Simulation summary

When Ba(O2)2 (#166) is calculated with r2SCAN+rVV10, the bulk modulus is 62 GPa.
When Rh2FeIn(331) surface (#225) is calculated with r2SCAN, the work function is 4.3 eV.
We ran r2SCAN on Cu3FeS4 (#121) and found that its volume is 18 Å³ per atom.
We ran r2SCAN on NaMgH3 (Pnma) and found that its bulk modulus is 41 GPa.
When Mg15AlGe16CSb31 (#1) is calculated with HSEsol, the calculated band gap is 0.7 eV.
We ran PBEsol on La9ThAl2N5 (P4/mmm) and found that its energy of formation is -1.0 eV per atom.
We ran DD-r2SCANH with spin-orbit coupling on CsGaH3 (#2) and found that its excess of the least direct gap over the band gap by DD-r2SCANH is 0.10 eV.
We ran HSE06 on KHgPdAlS4 (I-4) and found that its calculated band gap is 2.3 eV.
When LiSn2N3 (Cmc21) is calculated with r2SCAN, the density is 5.62 g/cm³ and the cohesive energy is 3.87 eV/atom.
We ran r2SCAN+rVV10 on Cs3YF6 (#206) and found that its bulk modulus is 28 GPa.
When CsZr3Te2 (#129) is calculated with rev-vdW-DF2, the density is 5.66 g/cm³, the energy above competing phases is 41 meV/atom and the states at Fermi level is 0.64 per eV per atom.
We ran r2SCAN on stillwellite-type SrBPO5 and found that its shear modulus is 60 GPa and its Young's modulus is 149 GPa.
We ran HSE06 on Cu2WMoO8 (#12) and found that its calculated band gap is 3.4 eV.
We ran r2SCAN on Y4GaN3 (#194) and found that its calculated band gap is 0.0 eV.
We ran r2SCAN on ZnAl3GeN5 (#1) and found that its volume is 11 Å³ per atom.
When Ti2Si3Se (#63) is calculated with r2SCAN+rVV10, the bulk modulus is 124 GPa.
When AgAl5S8 (#212) is calculated with HSE06, the energy of formation is -1.0 eV per atom.
When Si7N8 (#44) is calculated with r2SCAN, the shear modulus is 103 GPa and the Young's modulus is 260 GPa.
When BiCuO3 (#161) is calculated with r2SCAN+U, the energy of formation is -0.9 eV per atom.
We ran r2SCAN+rVV10 on InAlN2 (#26) and found that its volume is 13 Å³ per atom.
When InSi18As6 (P1) is calculated with r2SCAN, the elongation of the equilibrium shape is 1.06, the flatness of the equilibrium shape is 1.1, the share of the equilibrium shape on its main form of face is 16 %, the mean surface energy of the equilibrium shape is 0.96 J/m², the formation energy of a 5 nm particle is 0.168 eV per atom and the sphericity of the equilibrium shape is 0.94.
When the (01-18) surface of La2NiGeO6 (R-3) is calculated with r2SCAN, the surface energy is 1.4 J/m².
We ran r2SCAN on Ba2WRe2O12 (C2/c) and found that its density is 5.54 g/cm³, its energy above competing phases is 27 meV/atom and its cohesive energy is 6.02 eV/atom.
We ran r2SCAN on Cr2N (#60) and found that its volume is 10 Å³ per atom. As measured, Cr2N (P-31m) has a volume of 9.97 Å³/atom (diffraction).
When Ti3Mo2Tc2 (#166) is calculated with r2SCAN, the shear modulus is 94 GPa and the Young's modulus is 244 GPa.
We ran r2SCAN on CoNi2Cu4 (R-3m) and found that its volume is 11 Å³ per atom.
When ScMn5Ga7 (#44) is calculated with r2SCAN, the volume is 15 Å³ per atom.
We ran r2SCAN+rVV10 on Zn2AsBr (Pbam) and found that its volume is 24 Å³ per atom.
We ran r2SCAN+D4 on AsSeS (#5) and found that its calculated band gap is 1.6 eV.
We ran HSE06, as a correction to r2SCAN+rVV10 on the (11-1) surface of Cu2GaAlSe2S2 (C2) and found that its ionisation energy by HSE06 is 5.98 eV and its electron affinity by HSE06 is 3.76 eV.
We ran r2SCAN+rVV10 on the (210) surface of Cu2BeSiTe4 (Pmn21) and found that its surface energy is 0.5 J/m².
We ran HSE06 on BiTiRuO6 (#149) and found that its calculated band gap is 1.5 eV.